Computed values

formula	space group	case	method	remark	result	experiment
orthorhombic FeRu3Co2Ni2	Fmm2, no. 42	-	DFT (r2SCAN)	doubtful	volume 12.1 Å³/atom	-
monoclinic InGa3N2As2	Cm, no. 8	-	r²SCAN+D3(BJ)	-	energy of formation -0.02 eV/atom	-
trigonal TiSnS3Se	P3m1, no. 156	-	vdW-DF-cx	doubtful: it includes the strain energy of another functional's geometry	energy of formation -0.91 eV/atom	-
monoclinic Ru3Pt2Ag	Cm, no. 8	(010)-oriented surface, film 6.8 angstroms in thickness	DFT (r2SCAN)	-	mean distance to the nearest neighbour 2.570 Å; distance between the film's outermost nuclei 5.868 Å; shortest distance between two atoms 2.464 Å	-
MgPb3S2Se2	R3m	-	DFT (r2SCAN)	-	lattice constant a 4.150 Å; lattice constant c 41.46 Å	-
rhombohedral InCrO3	R-3, no. 148	-	DFT-PBEsol	-	elastic constant C33 254.8 GPa; elastic constant C44 78.88 GPa; largest spin moment on one atom 2.522 μB; Poisson's ratio (Hill average) 0.324; longitudinal speed of sound in a polycrystal 6.782 km/s; transverse speed of sound in a polycrystal 3.463 km/s	InCrO3 (Pnma): ordered moment = 2.5 μB (for Cr, 1.5 K, neutron powder diffraction)
trigonal GeS (germanium(II) sulfide)	P3m1, no. 156	2D form, 1-layer slab	rVV10	-	cleavage energy 0.39 J/m2	-
rhombohedral Ba2AuN	R-3m, no. 166	-	HSE12s+SOC	-	mean electron mass 0.26 m_e	-
monoclinic TaSn3SSe7	Pm, no. 6	neutral O in an interstitial position (O_i), 24-atom simulation cell, with respect to the elemental phases	rVV10	-	defect formation energy -1.41 eV	-
Ca5PdAg4	P4/mmm	(110) surface, 5.1 Å film	DFT (r2SCAN)	-	work function 2.61 eV	-
monoclinic ordered In0.6Al0.4P	C2/m, no. 12	Al-site Cd (Cd_Al), on 1 of 6 sublattice sites	vdW-DF2	-	density of states within about 0.4 eV of the Fermi level 0.469 states/eV per atom	-
orthorhombic Ca2PdPtAu2Al4	Amm2, no. 38	-	DFT (r2SCAN)	-	energy of formation -0.82 eV/atom	-
monoclinic Sr6TeSe2I6	C2/m, no. 12	-	MACE-MPA-0+D3(BJ) (machine-learned potential)	-	bulk modulus 22 GPa	-
orthorhombic AgInBi	Immm, no. 71	-	DFT (LDA)	-	volume 23.7 Å³/atom	-
Rb2SrSn2Se4	C2/m	-	TM	-	calculated band gap 0.78 eV	-
HfTiSe3Te	P21/m	Sb substituting for Ti, 1 in 4	HSE06+D3(BJ)	doubtful: it includes the strain energy of another functional's geometry	substitution energy 3.14 eV	-